DFT results

| formula | symmetry | system | theory | result | lab value |
|---|---|---|---|---|---|
| FeCo2NiB2 | Fmm2, No. 42 | (110) face, 5.4 Å thick | PBEsol | density of states within about 0.2 eV of the Fermi level 0.791 states/eV per atom; spin polarisation near the Fermi level -53.05 %; largest spin moment on one atom 2.493 μB | - |
| HfVO4 | P-421m, No. 113 | (100) face, 7.0 Å thick | PBEsol | mean distance to the nearest neighbour 1.871 Å; distance between the film's outermost nuclei 6.677 Å; shortest distance between two atoms 1.742 Å | - |
| CsYHgSe3 | Cmcm, No. 63 | - | PET-MAD-S 1.6 (machine-learned potential) | volume 32.1 Å³ per atom | volume 30.65 Å³/atom (153 K, diffraction) |
| PtTe2 | P-3m1 | (10-10) surface, 14.0 Å film | MACE-MPA-0 (machine-learned potential) | surface energy 0.51 J/m² | - |